PBE+U predicts that Ag2NiP2O7 [C2/c] has a volume of 14.4 Å³/atom.
PBE+D3 gives trigonal Zn3MgS2Se2 [P3m1] a lowest zone-center optical phonon frequency (negative if imaginary) of 42.60 1/cm.
DFT (PBE) predicts that 2H-barium manganite [P6_3/mmc] (ferromagnetic) has a max. atomic spin moment m_s of 2.814 Bohr magnetons. Measurements on BaMnO3 (P63/mmc) find an ordered moment of 1.31 μB (for Mn, 1.7 K, neutron powder diffraction).
PET-OMAD-S (machine-learned potential) gives orthorhombic NiPtSi2 [Pmc2_1] (+4.5% [100]/[010] shear strain) a total energy per atom referenced to zero strain of 8.383 meV atom⁻¹ and a τ of 4.460 GPa.
RPBE predicts that trigonal ordered Al0.5Ga0.5As [P3m1] has a lowest zone-center optical phonon frequency (negative if imaginary) of 65.12 1/cm.
PET-OMat-S (machine-learned potential) gives monoclinic RuW3 [P2/m] (+2.4% [010]/[100] shear strain) a total energy per atom referenced to zero strain of 3.061 meV atom⁻¹ and a τ of 2.592 GPa.
PET-OMat-S (machine-learned potential) predicts that orthorhombic TaTiO4 [Cmmm] (under 15 GPa pressure) has a volume of 10.8 Å³/atom.
GW (G0W0 from PBE) gives WZ aluminum arsenide a computed smallest direct gap of 2.382 eV. In the lab, AlAs (zinc blende, F-43m) shows a smallest direct gap of 3.03 eV (300 K).